{"compound": "bct Si", "space_group": "I4/mmm", "system": "at 4 GPa", "method": "r2SCAN meta-GGA", "lowest optical phonon frequency at Γ (imaginary shown as negative) [cm-1]": 145.7}
{"compound": "tetragonal TaNi2B2 (tantalum nickel boride)", "space_group": "I4/mmm", "method": "HSE06 hybrid DFT", "DOS near E_F (about ±0.2 eV) [states/eV per atom]": 0.380}
{"compound": "AlIn3P4", "space_group": "P-43m", "method": "GGA-PBEsol", "remark": "doubtful", "ε_∞ (isotropic average)": 10.29, "n_avg (long-wavelength limit, mean over directions)": 3.208}
{"compound": "hexagonal La-Cu-Ag compound LaCu2Ag3", "space_group": "P6/mmm", "method": "HSE06 hybrid DFT", "remark": "without LO-TO splitting", "highest-frequency Γ mode without LO–TO splitting [cm-1]": 212}
{"compound": "orthorhombic YGaAl2N4 (yttrium gallium aluminum nitride)", "space_group": "Pmm2", "system": "uniaxial strain ε = +1.2% along [010]", "method": "MACE-MPA-0+D3(BJ) (machine-learned potential)", "strain energy [meV per atom]": 0.718, "stress along the uniaxial loading direction (positive for tension) [GPa]": 1.483}
{"compound": "L12 Pd3Sn", "system": "+0.75% equibiaxial strain in (111)", "method": "r2SCAN meta-GGA", "remark": "without LO-TO splitting", "highest-frequency Γ mode without LO–TO splitting [cm-1]": 196}
{"compound": "rock salt thallous bromide", "method": "HSE06 hybrid DFT", "cell volume per atom [Å^3/atom]": 39, "experiment": "TlBr (Pm-3m): volume = 31.52 Å³/atom (diffraction)"}
{"compound": "YPbGe", "space_group": "Pm", "method": "r2SCAN+SOC", "ΔE_mix vs. Cmcm YGe2 and Cmcm YPb2 [meV per atom]": 77.38}
{"compound": "orthorhombic Sm-Zn-Al compound Sm2ZnAl", "space_group": "Cmmm", "method": "N12", "total magnetic moment per atom [μB/atom]": 2.9}
{"compound": "Zn2Al2Se5", "space_group": "P-3m1", "method": "PBEsol+D3(BJ)", "compression modulus [GPa]": 52}
{"compound": "orthorhombic MgZr3Zn2NiAl2", "space_group": "Amm2", "method": "GGA-PBEsol", "formation energy per atom [eV per atom]": -0.4}
{"compound": "HfTi2S6", "space_group": "R-3", "system": "on the lattice of HfZr2S6", "method": "optB88-vdW", "remark": "doubtful: the cells may differ in a second way, such as a distortion that only some of them made, so their differences needn't come from the stated change", "lowest optical phonon frequency at Γ (imaginary shown as negative) [cm-1]": 65.52}